1. S3 Se3 Sn2 Ti1 (P3m1): LDA (remark: doubtful: the gap is so narrow that the bands may be crossed or inverted) computed E_g 0.07 eV
2. Se2 V1, two-dimensional (2D) nanosheet, +3% uniaxial strain along the shortest lattice vector: MACE-MPA-0 (machine-learned potential) strain-induced change in total energy 4.924 meV/atom, uniaxial stress as force per unit width (positive for tension) 1.592 N/m
3. O10 Si1 Zr4 (R-3m): r²SCAN computed E_g 2.92 eV
4. CuPt-ordered Ga2PAs: r²SCAN computed E_g 1.23 eV [measured: Ga2PAs (alloy, F-43m): band gap = 2.0 eV (300 K)]